DFT results

Within PET-OMat, Reuss's bound at 300 K, on a structure that the potential relaxed and DFT didn't, CsCl-type ZnTm is found to have a bulk modulus of 59 GPa. In experiments on it, the bulk modulus is 70.7 GPa (300 K).